Calculated properties

According to WC, Hf1 Pd2 Si2 (I4/mmm) has a density of states within about 0.2 eV of the Fermi level of 0.489 states/eV per atom.
According to WC, cubic SrF2 (Fm-3m) has a volume of 15.9 Å³ per atom. When it is measured, the volume is 15.54 Å³/atom (diffraction).